Computed values

DFT-r2SCAN predicts that CrMo2WC4 (Cm, No. 8) has a mean atomic volume of 10 A^3/atom.
DFT-r2SCAN gives Mg4K2Cs2Sb3As (I4mm, No. 107) a mean atomic volume of 34 A^3/atom.
r2SCAN+rVV10 predicts that VTe2 (vanadium(IV) telluride) (P63mc, No. 186) (remark: doubtful) has a mean atomic volume of 27 A^3/atom. Experimentally, VTe2 (C2/m) has a volume of 24.47 Å³/atom (diffraction).
DFT-PBEsol gives Nb6Mg3O11 (P-3m1, No. 164) ((10-10) biaxial strain, ε = -0.75%) a mean atomic volume of 12 A^3/atom. As measured, unstrained Nb6Mg3O11 (P-3m1) has a volume of 11.80 Å³/atom (diffraction).
SevenNet-l3i5+D3(BJ) (machine-learned potential) predicts that ZnIn2GeO6 (P-3m1) has a mean atomic volume of 13 A^3/atom.
DFT-HSE06 gives CuSc4MnSe8 (R3m) a mean atomic volume of 24 A^3/atom.
PET-OMat-S (machine-learned potential) gives CuInSe2 (copper indium selenide) (Ima2, No. 46) (C2-type ordering) a mean atomic volume of 25 A^3/atom. As measured, CuInSe2 (I-42d) has a volume of 24.26 Å³/atom (diffraction).
AM05 predicts that layered perovskite SRO214 (I4/mmm, No. 139) (at a pressure of 5 GPa) has a mean atomic volume of 13 A^3/atom. Measurements on Sr2RuO4 (I4/mmm) at ambient pressure find a volume of 13.63 Å³/atom (295 K, diffraction).
DFT-r2SCAN gives LuPo (lutetium polonide) (P63/mmc, No. 194) a mean atomic volume of 30 A^3/atom. Experimentally, LuPo (Fm-3m) has a volume of 29.20 Å³/atom (diffraction).
DFT-PBEsol gives orthorhombic TiNiSi (Pnma) a mean atomic volume of 13 A^3/atom. Measurements on it find a volume of 13.19 Å³/atom (diffraction).
DFT-r2SCAN gives Mg2Hg4SeTe5 (Cm, No. 8) a mean atomic volume of 34 A^3/atom.
rVV10 gives CH3N3O2Se (P-1, No. 2) (at a pressure of 4 GPa) a mean atomic volume of 10 A^3/atom.
DFT-PBEsol gives Al4PtNi7 (Pm, No. 6) a mean atomic volume of 12 A^3/atom.
SG4 gives CuAu (Pm-3m, No. 221) ((001) biaxial strain, ε = -2.4%) a mean atomic volume of 14 A^3/atom. Measurements on unstrained CuAu (P4/mmm) find a volume of 14.39 Å³/atom (diffraction).
CHGNet 0.3.0 (machine-learned potential) gives Mo5Ni2 (C2/m) (at 6 GPa) (remark: doubtful: it relaxed to a cell whose proportions differ from the given one's by over 8%) a mean atomic volume of 14 A^3/atom.
DFT-PBEsol gives InGaPAs (Pmm2, No. 25) a mean atomic volume of 24 A^3/atom.
DFT-r2SCAN predicts that RhNb2Ta3 (P4/mmm, No. 123) has a mean atomic volume of 17 A^3/atom.
vdW-DF2 predicts that CuCaAs (P63/mmc, No. 194) has a mean atomic volume of 22 A^3/atom.
SevenNet-l3i5 (machine-learned potential) gives RuLa2LiO6 (P21/c, No. 14) ((001) biaxial strain, ε = +1.2%) a mean atomic volume of 13 A^3/atom. Experimentally, unstrained RuLa2LiO6 (P21/c) has a volume of 12.20 Å³/atom (diffraction).
r2SCAN+rVV10 predicts that W4Cr3ReSn4 (Amm2) has a mean atomic volume of 17 A^3/atom.
DFT-PBEsol gives SnCu2SrSb2 (P-3m1, No. 164) a mean atomic volume of 24 A^3/atom.
PET-OMAD-S (machine-learned potential) gives Zr2YGe4 (Immm, No. 71) a mean atomic volume of 19 A^3/atom.
DFT-r2SCAN predicts that Cd2PbSiP4 (I-42m) has a mean atomic volume of 24 A^3/atom.
MACE-MPA-0 (machine-learned potential) predicts that Ni2W (Cmcm, No. 63) ((001) biaxial strain, ε = -1%) has a mean atomic volume of 12 A^3/atom.